formula & space group & case & theory & remark & result & observed \\
\hline
ilmenite-type LiNbO3 & R-3 & Ga substituting for Li, 1 in 8 & SevenNet-0+D3(BJ) (machine-learned potential) & - & ΔE$_{sub}$ 1.81 eV & - \\
orthorhombic CdSe$_{3}$Te$_{2}$Zn$_{4}$(010) surface & #44 & 6.3 Å thick film & N12-SX & - & electron affinity χ 3.27 eV & - \\
orthorhombic GeMnNi(010) surface & #62 & 7.3 Å thick film & HSE06 & - & computed energy band gap 0.00 eV & - \\
hexagonal As$_{2}$GeHf$_{6}$(10$\bar{1}$0) surface & #189 & 12.4 Å thick film & HSE06 & - & computed energy band gap 0.00 eV & - \\
tetragonal Fe$_{2}$GeMn$_{4}$Si & #115 & Si$_{Mn}$[0] defect (site 3 of 3), 32-atom cell, chemical potentials of the pure elements & r2SCAN & doubtful: the cell may not be fully relaxed & ΔE$_{f}$ 0.08 eV & - \\
cubic AgPdSc$_{2}$ & #225 & - & PBEsol & - & bulk modulus K 108 GPa & - \\
lautite (CuAsS) & Pnma & (110) surface, 7.1 Å film & HSE06 & doubtful & computed energy band gap 0.37 eV & - \\
Bi4Se2S & R-3m & - & r²SCAN+D3(BJ) & - & mean density of states in a window of roughly ±0.4 eV centred on E$_{F}$ 0.133 states/eV per atom & - \\
VIrCuGa & - & (110) film, about 10 Å thick & BLYP & - & mean density of states in a window of roughly ±0.2 eV centred on E$_{F}$ 0.567 states/eV per atom; DOS spin polarization near E$_{F}$ -4.45 %; maximum atom-resolved spin moment 1.428 μB & - \\
orthorhombic GaLa$_{2}$Pt$_{3}$Si$_{4}$ & #21 & Sr$_{La}$ defect, 1 out of 6 & PBEsol & - & ΔE$_{sub}$ 1.15 eV & - \\
BaPdAgSb2 & P4/nmm & - & HSE06 & - & mean density of states in a window of roughly ±0.4 eV centred on E$_{F}$ 0.327 states/eV per atom & - \\
rhombohedral CaSn$_{6}$Sr(10$\bar{1}$1) surface & #166 & 11.5 Å thick film & r2SCAN & - & mean density of states in a window of roughly ±0.2 eV centred on E$_{F}$ 0.367 states/eV per atom & - \\
tetragonal Cl$_{4}$Cs$_{2}$I$_{2}$Pd & #139 & Rb$_{Cs}$ defect, 1 out of 8 & r2SCAN & - & ΔE$_{sub}$ 0.25 eV & - \\
chalcopyrite AgAlS$_{2}$ & - & Na$_{Al}$ defect, doped with 6.25% sodium & r2SCAN & - & lattice constant a 5.733 Å; c-axis lattice parameter 10.45 Å; average of the 4 shortest interatomic distances from the doping site 2.591 Å; ΔV$_{atom}$/V$_{atom}$ 1.073 % & - \\
triclinic Co$_{4}$Hf$_{3}$Sc$_{4}$Zr$_{3}$ & #2 & - & HSE12 & doubtful: it includes the strain energy of another functional's geometry & excess enthalpy over a mechanical mixture of C2/m Sc$_{2}$Zr$_{3}$Co$_{2}$ and C2/m Sc$_{2}$Hf$_{3}$Co$_{2}$ -0.516 meV per atom & - \\
ZrTi2Sn2Se10 & C2/m & sheet, 1 layer & r²SCAN+D3(BJ) & - & cleaving energy 0.33 J/m2 & - \\
orthorhombic AuBa$_{2}$Se & #63 & - & r²SCAN+D3(BJ)+SOC & - & mean density of states in a window of roughly ±0.2 eV centred on E$_{F}$ 0.534 states/eV per atom & - \\
RuFe2Al3 & P4/mmm & (110) surface, 6.2 Å film & PBEsol & - & γ$_{surf}$ 2.32 J/m2 & - \\
hexagonal AsClHg$_{3}$S$_{4}$ & #186 & Br$_{Cl}$ defect, 1 out of 4 & optB88-vdW & - & computed largest energy gap near the Fermi level 1.573 eV; computed occupied-unoccupied gap 1.573 eV & AsClHg3S4 (P63mc): optical gap 2.41 eV (taken as an indirect gap, at room temperature, from a Tauc plot of absorption, on a single crystal) \\
triclinic AlAs$_{4}$In$_{5}$P$_{2}$ & #1 & - & r2SCAN & - & computed largest energy gap near the Fermi level 0.698 eV; computed occupied-unoccupied gap 0.698 eV & - \\
rock-salt KBr & Fm-3m & Na substituting for K, 1 in 16 & OFR2 & - & ΔE$_{sub}$ 0.51 eV & - \\
tetragonal Cd$_{3}$SeTe$_{2}$ & #115 & Sb$_{Te}$ defect (site 2 of 3), 1 out of 8 & WC & doubtful: it includes the strain energy of another functional's geometry & ΔE$_{sub}$ 1.51 eV & - \\
monoclinic Cd$_{2}$Cs$_{2}$PbSe$_{4}$ & #12 & - & PET-OMAD-S+D3(BJ) (machine-learned potential) & - & elastic Debye temperature θ$_{D}$ 172.7 K & - \\
orthorhombic Al$_{5}$MnRh$_{6}$ & #65 & - & HSE06 & - & computed energy band gap 0.00 eV & - \\